DFT results

1. C$_8$H$_8$BiCl$_3$N$_4$ [P$\bar{1}$, #2]: HSE06 hybrid DFT calculated direct gap E$_g$^dir 3.68 eV, calculated E$_g$ (with SOC) 3.64 eV, calculated E$_g$^dir (with SOC) 3.64 eV
2. Tl$_3$TmY$_2$Te$_6$ (thallium thulium yttrium telluride) [C2/m, #12]: HSE06 hybrid DFT (remark: 4f levels left out) calculated direct gap E$_g$^dir 1.59 eV, calculated E$_g$ (with SOC) 0.87 eV, calculated E$_g$^dir (with SOC) 1.36 eV
3. KNpCl6 [R-3]: HSE06 hybrid DFT calculated direct gap E$_g$^dir 2.65 eV
4. C18H48GeSi4 [R3]: r²SCAN+rVV10 calculated direct gap E$_g$^dir 5.10 eV
5. EuFeOSe [Cmc21]: HSE06 hybrid DFT calculated direct gap E$_g$^dir 1.78 eV
6. Bi3OsO7 [P21]: HSE06 hybrid DFT calculated direct gap E$_g$^dir 1.87 eV
7. BaCaPuO6 [P-31c]: HSE06 hybrid DFT calculated direct gap E$_g$^dir 2.47 eV, calculated E$_g$ (with SOC) 2.03 eV, calculated E$_g$^dir (with SOC) 2.03 eV
8. K$_5$La$_4$Si$_4$O$_{16}$F [I$\bar{4}$, #82]: HSE06 hybrid DFT calculated direct gap E$_g$^dir 6.92 eV, calculated E$_g$ (with SOC) 6.88 eV
9. Rb$_2$MgTiS$_4$ (rubidium magnesium titanium sulfide) [I$\bar{4}$, #82]: HSE06 hybrid DFT calculated direct gap E$_g$^dir 3.47 eV, calculated E$_g$ (with SOC) 3.45 eV
10. AgC$_3$O$_2$N$_4$H$_3$ [P$\bar{1}$, #2]: HSE06 hybrid DFT calculated direct gap E$_g$^dir 4.77 eV, calculated E$_g$ (with SOC) 4.66 eV
11. BaSrYBiO$_6$ [P222, #16]: r2SCAN meta-GGA calculated direct gap E$_g$^dir 2.67 eV, calculated E$_g$ (with SOC) 2.71 eV
12. Ba$_2$YV$_3$O$_8$ (barium yttrium vanadium oxide) [Pmmm, #47]: HSE06 hybrid DFT calculated direct gap E$_g$^dir 1.00 eV
13. brannerite-type CdV$_2$O$_6$: GW (G0W0@r²SCAN) calculated direct gap E$_g$^dir 3.91 eV, Z factor at the valence band edge 0.73, quasiparticle renormalization factor Z at the CBM 0.72, calculated E$_g$ (with SOC) 3.86 eV, calculated E$_g$^dir (with SOC) 3.91 eV
14. V3OF11 [P1]: HSE06 hybrid DFT calculated direct gap E$_g$^dir 3.52 eV
15. Co(IO$_3$)$_2$ [P2$_1$, #4]: HSE06 hybrid DFT calculated direct gap E$_g$^dir 3.69 eV, calculated E$_g$ (with SOC) 3.67 eV; vs expt.: band gap 3.7 eV (powder, optical absorption edge)
16. Eu$_2$SiO$_4$(CO$_3$) [P$\bar{1}$, #2]: HSE06 hybrid DFT calculated direct gap E$_g$^dir 2.93 eV
17. SnAs2O7 [P21/c]: r2SCAN meta-GGA calculated direct gap E$_g$^dir 3.59 eV, calculated E$_g$ (with SOC) 3.59 eV
18. Na$_2$ZnMn$_2$O$_6$ (sodium zinc manganese oxide) [C2/m, #12]: HSE06 hybrid DFT calculated direct gap E$_g$^dir 3.49 eV
19. TcI2Cl2 [Immm]: HSE06 hybrid DFT calculated direct gap E$_g$^dir 1.73 eV
20. PbYbF5 [C2/c]: HSE06 hybrid DFT calculated direct gap E$_g$^dir 5.31 eV
21. Ca$_4$BiSbS [Cmcm, #63]: HSE06 hybrid DFT calculated direct gap E$_g$^dir 1.50 eV, calculated E$_g$ (with SOC) 1.04 eV, calculated E$_g$^dir (with SOC) 1.17 eV
22. BiIn2AlSe6 [C2/c]: HSE06 hybrid DFT calculated direct gap E$_g$^dir 1.99 eV, calculated E$_g$ (with SOC) 1.59 eV, calculated E$_g$^dir (with SOC) 1.74 eV
23. Li2PbTcCl8 [P-1]: r²SCAN+rVV10 calculated direct gap E$_g$^dir 1.80 eV, calculated E$_g$ (with SOC) 1.73 eV
24. SrRuF6 [P-1]: r2SCAN meta-GGA calculated direct gap E$_g$^dir 0.66 eV
25. NaGa2VO6 [C2/c]: r2SCAN meta-GGA calculated direct gap E$_g$^dir 3.17 eV
26. CsPa2F11 [Ibam]: r2SCAN meta-GGA calculated direct gap E$_g$^dir 4.82 eV, calculated E$_g$ (with SOC) 4.33 eV
27. Na$_6$O(AsO$_4$)Cl [F$\bar{4}$3m, #216]: HSE06 hybrid DFT calculated direct gap E$_g$^dir 3.68 eV, calculated E$_g$ (with SOC) 3.65 eV
28. NaCu$_2$ZrCl$_8$ (sodium copper zirconium chloride) [P$\bar{1}$, #2]: HSE06 hybrid DFT calculated direct gap E$_g$^dir 1.01 eV
29. SrMoAsO$_6$ [P312, #149]: HSE06 hybrid DFT calculated direct gap E$_g$^dir 2.15 eV
30. C$_{14}$H$_{16}$Cl$_2$PtS$_2$ [P$\bar{1}$, #2]: HSE06 hybrid DFT calculated direct gap E$_g$^dir 3.95 eV, calculated E$_g$ (with SOC) 3.78 eV, calculated E$_g$^dir (with SOC) 3.80 eV
31. Cs$_3$Na$_3$CdBr$_8$ (cesium sodium cadmium bromide) [R$\bar{3}$m, #166]: r²SCAN+rVV10 calculated direct gap E$_g$^dir 3.85 eV
32. Rb$_2$UBrCl$_6$ [P1, #1]: HSE06 hybrid DFT calculated direct gap E$_g$^dir 1.70 eV